According to optB88-vdW, Mg2HgSe2S (space group Cmc21) has a calculated bandgap of 1.52 eV.
At the LDA (VWN) level, MgAl2SiO6 (space group P-3m1) ((0001) in-plane biaxial strain of -1.5%) shows a conduction-band effective mass of 0.47 m_0.
According to hybrid DFT (HSE06), V4GaTe8 (space group F-43m) has a largest single-site spin moment (m_max) of 2.107 μB.
At the DFT (PBEsol) level, α-cesium chloride (space group Pm-3m) ((111) in-plane biaxial strain of +0.5%) shows a mean atomic volume of 33.7 Å3/atom. Experiment gives unstrained CsCl (Pm-3m) a volume of 35.04 Å³/atom (diffraction).